Computed values

Within LAK, hexagonal NiAuAg3In [P-6m2, No. 187] is found to have a calculated band gap of 0.00 eV.
Ta2Co [I4/mcm] was studied in EAM (force field), where its average volume per atom equals 15.7 Å³ per atom. Experiment gives it a volume of 15.49 Å³/atom (diffraction).
cubic Hf7AlN2 [Fm-3m, No. 225] was studied in DFT-LDA, where its mean density of states in a window of roughly ±0.2 eV centred on EF equals 0.792 states/eV per atom, its Hill-averaged shear modulus GH equals 81.87 GPa, its Young's modulus (Voigt–Reuss–Hill average) equals 212.5 GPa, its elastic stiffness constant C11 equals 292.2 GPa, its elastic stiffness constant C12 equals 116.5 GPa and its elastic stiffness constant C44 equals 78.12 GPa.
Within r2SCAN meta-GGA, tetragonal Ni3In4Sn [P4mm, No. 99] is found to have a calculated density of 8.643 g cm⁻³, an average distance from each atom to its closest neighbor of 2.763 Å, a lattice parameter along the a axis of 3.141 Å, a cell length c of 14.69 Å and a mean first-shell distance at the Ni site of 2.835 Å.
Sc6CrIr5 [Immm] (at 1.5 GPa) was studied in r2SCAN meta-GGA, where its largest Ir–ligand distance in the first coordination shell equals 2.811 Å and its volumetric strain equals -0.918 %.
Within BLYP, Pb2HgSTe2 [I4/mmm] is found to have a mean density of states in a window of roughly ±0.2 eV centred on EF of 0.091 states/eV per atom.
columbite-type stannic oxide was studied in DSH, where its calculated band gap equals 4.01 eV. When SnO2 (Pbcn) is measured, the band gap is 3.74 eV (film, optical transmission).
orthorhombic Pt3Al [Cmmm, No. 65] was studied in WC, where its mean density of states in a window of roughly ±0.2 eV centred on EF equals 0.491 states/eV per atom and its mean magnitude of the group velocity on the Fermi surface equals 4.635 10⁵ m/s.
Within HSE06 hybrid DFT, hexagonal U2Fe3Ge [P6_3/mmc, No. 194] (remark: doubtful: it includes the strain energy of another functional's geometry) is found to have a ΔHf of 0.44 eV/atom.
hcp scandium [P6_3/mmc, No. 194] was studied in r2SCAN meta-GGA, where its K0 equals 55 GPa. When it is measured, the bulk modulus is 56.6 GPa (hexagonal).
Within MACE-MPA-0 (machine-learned potential), hexagonal Zr4GeC2Se [P-6m2, No. 187] is found to have a Hill-averaged shear modulus GH of 83.80 GPa, a Young's modulus (Voigt–Reuss–Hill average) of 211.7 GPa, an elastic stiffness constant C11 of 255.3 GPa, an elastic stiffness constant C12 of 87.58 GPa, an elastic stiffness constant C13 of 105.4 GPa and an elastic stiffness constant C33 of 231.9 GPa.
Within r2SCAN meta-GGA, cubic CaSnF6 [Fm-3m, No. 225] is found to have a calculated density of 3.008 g cm⁻³, an average distance from each atom to its closest neighbor of 2.009 Å, a lattice parameter along the a axis of 8.445 Å and an average Sn-site bond length (6 nearest neighbors) of 1.974 Å.